PrAlSn (I41md), +3% biaxial strain in the (001) plane, other dimensions held | PBE | net magnetic moment μ 0.82 μB/atom
NaBiF₂Cl₂ (P4mm) | SevenNet-l3i5 (machine-learned potential) | average volume per atom 18.0 A^3/atom
Sn₂Si₇C (P1), -1.2% biaxial strain in the (001) plane | r²SCAN | lattice parameter along the a axis 3.776 Å | unit-cell parameter b 5.380 Å | lattice parameter c 10.26 Å | density 3.748 g/cm3 | mean nearest-neighbor separation 2.226 Å | shortest bond length from Si to its first coordination sphere 1.916 Å
Sc5Ru3 (P63/mcm) | PBE | density 5.752 g/cm3 | mean nearest-neighbor separation 2.702 Å | lattice parameter along the a axis 7.757 Å | lattice parameter c 5.850 Å | mean Ru-site bond distance (CN = 11) 2.923 Å
CaCdS₂O₈ (Amm2) | LDA (remark: doubtful) | direction-averaged hole mass mh (harmonic mean) 3.323 m_0
L12 TiPd₃ | PET-OMat-S (machine-learned potential) | average volume per atom 15.1 A^3/atom [lab value: volume 13.94 Å³/atom (diffraction)]
cubic perovskite strontium titanate, +1% uniaxial strain along [110] | r2SCAN+rVV10 | lowest Γ-point phonon frequency excluding acoustic modes (imaginary reported as negative) -96.65 1/cm
ordered Cs₀.₆Rb₀.₄Br₀.₄I₀.₆ (I4/mmm), +2.4% uniaxial strain along [001] | PET-OMAD-S (machine-learned potential) | average volume per atom 50.2 A^3/atom